r²SCAN+SOC run on SnPbGe2Te6 [P312, trigonal] finished: calculated E_gap = 0.00 eV
HISS run on Ta2PtPd [Cmmm, orthorhombic] finished: calculated E_gap = 0.00 eV
PET-OMat-S (machine-learned potential) run on HP-Bi2O3 finished: mean atomic volume = 16.8 Å³/atom; vs experiment: Bi2O3 (P-421c): volume = 16.91 Å³/atom (diffraction)
DFT (PBEsol) run on Zn2LaPtGa [I4mm, tetragonal] finished: mean atomic volume = 19.1 Å³/atom
DFT-LDA run on InGaSe2 [R3m, rhombohedral] finished: near-Fermi-level density of states (DOS, window half-width ≈ 0.2 eV) = 0.284 states/eV per atom, mean carrier speed at the Fermi energy = 7.190 10⁵ m/s
PET-MAD-S 1.6 (machine-learned potential) run on Mg6ZnSe3Te4 [R3m, rhombohedral] finished: c44 = 13.43 GPa, ν_H = 0.329, longitudinal sound velocity v_l (polycrystalline) = 4.061 km/s, v_t (polycrystal) = 2.052 km/s, Debye temperature from elastic constants = 221.1 K
r²SCAN+D4 run on Cs6OTe2 [P-3m1] finished: ε(0) = 10.3
revM06 run on BeCdZn2Se4 [R3m, rhombohedral] finished: calculated direct band gap = 3.695 eV
PET-MAD-S 1.6 (machine-learned potential) run on K2CaMgF6 [Fm-3m, cubic] finished: bulk modulus K = 64 GPa
DFT (PBEsol) run on Mg3Sr3As4P2 [P-62m] finished: formation energy from the elements = -0.74 eV atom⁻¹
r²SCAN+rVV10 run on AlPTe3Se [P1, triclinic] finished: harmonic mean of the directional hole effective masses = 0.550 m₀
DFT (PBEsol) run on WCoPt [Imm2, orthorhombic] finished: lowest zone-center optical phonon frequency (negative if imaginary) = 123.5 cm⁻¹